{"compound": "WTaN2", "space_group": "P-3m1", "method": "DFT-PBE", "density ρ [g/cm^3]": 15.48, "average nearest-neighbor distance [Å]": 2.209, "lattice constant a [Å]": 2.884, "lattice parameter c [Å]": 5.848, "average distance from the Ta site to its 6 nearest neighbors [Å]": 2.230}
{"compound": "VWN2Se2", "space_group": "P4/mmm", "system": "-3% biaxial strain parallel to (001)", "method": "DFT-PBE", "remark": "doubtful: the average over energy may be far from the value at the Fermi level itself, and can even change the other way", "near-Fermi-level density of states (DOS, window half-width ≈ 0.2 eV) [states/eV per atom]": 0.656, "spin polarization near the Fermi level [%]": 13.38}
{"compound": "Nb4S5Se3", "space_group": "P3m1", "method": "r2SCAN+D3(BJ)", "lattice constant a [Å]": 3.376, "lattice parameter c [Å]": 24.90, "density ρ [g/cm^3]": 5.194, "average nearest-neighbor distance [Å]": 2.512, "shortest center-to-vertex distance in the Nb coordination polyhedron [Å]": 2.463, "distance from niobium to the furthest atom in its first coordination sphere [Å]": 2.597}
{"compound": "V2GeO4F2", "space_group": "Pnma", "system": "+2% (100) biaxial strain, out-of-plane dimension fixed", "method": "hybrid DFT (HSE06)", "theoretical energy gap [eV]": 3.09}
{"compound": "alpha-MoSi2", "space_group": "I4/mmm", "method": "DFT (r2SCAN)", "electronic DOS g(E_F) [states/eV per atom]": 0.071}
{"compound": "SnPb3Ge4", "space_group": "P3m1", "method": "PET-MAD-S 1.6 (machine-learned potential)", "K_0 [GPa]": 47}
{"compound": "GeSSe", "space_group": "P3m1", "system": "+0.5% uniaxial strain parallel to [1-100]", "method": "PBE+D3", "lowest optical-branch frequency at the BZ center (negative for an imaginary mode) [1/cm]": 145.8}
{"compound": "GeSnSSe", "space_group": "R3m", "system": "at 4 GPa", "method": "DFT-PBEsol", "lattice constant a [Å]": 3.910, "lattice parameter c [Å]": 19.34, "density ρ [g/cm^3]": 5.881, "average nearest-neighbor distance [Å]": 2.717, "shortest center-to-vertex distance in the Sn coordination polyhedron [Å]": 2.757, "distance from tin to the furthest atom in its first coordination sphere [Å]": 2.939}
{"compound": "V2O5", "space_group": "I4/mmm", "measured": "V2O5 (Pmmn): volume 12.80 Å³/atom (292 K, diffraction)", "method": "RPBE", "volume per atom [A^3/atom]": 15.8}
{"compound": "1T-HfS2", "system": "+3% biaxial strain parallel to (0001)", "measured": "unstrained HfS2 (1T layered, P-3m1): a = 3.63, c = 5.86 Å; unstrained HfS2 (hexagonal, P-3m1): density 6 g/cm³", "method": "PBE+D3(BJ)", "lattice constant a [Å]": 3.706, "lattice parameter c [Å]": 5.683, "density ρ [g/cm^3]": 5.958, "average nearest-neighbor distance [Å]": 2.559, "shortest center-to-vertex distance in the S coordination polyhedron [Å]": 2.559, "distance from sulfur to the furthest atom in its first coordination sphere [Å]": 2.559}
{"compound": "Pt3Cd3In2", "space_group": "Pmm2", "system": "-1% uniaxial strain along [010]", "method": "MACE-MPA-0 (machine-learned potential)", "strain energy per atom [meV atom⁻¹]": 0.448, "σ_uniaxial (tensile > 0) [GPa]": -0.788}
{"compound": "AgNiAsCl", "space_group": "R3m", "method": "DFT (r2SCAN)", "near-Fermi-level density of states (DOS, window half-width ≈ 0.2 eV) [states/eV per atom]": 0.668, "mean carrier speed at the Fermi energy [10⁵ m/s]": 2.747}
{"compound": "Au2PdSn", "space_group": "P-6m2", "method": "DFT-PBE", "volume per atom [A^3/atom]": 21.6}
{"compound": "HfAgSi2", "space_group": "P4/nmm", "method": "PET-OMAD-S (machine-learned potential)", "Voigt–Reuss–Hill shear modulus [GPa]": 68.11, "polycrystalline Young's modulus (Hill) [GPa]": 174.1, "second-order elastic constant C11 [GPa]": 206.5, "second-order elastic constant C12 [GPa]": 127.9, "second-order elastic constant C13 [GPa]": 90.31, "second-order elastic constant C33 [GPa]": 167.2}
{"compound": "TiSn2S6", "system": "sheet", "method": "HSE03", "theoretical energy gap [eV]": 1.22}
{"compound": "Ge2Pb9C", "space_group": "P3m1", "method": "DFT-PBEsol", "volume per atom [A^3/atom]": 33.9}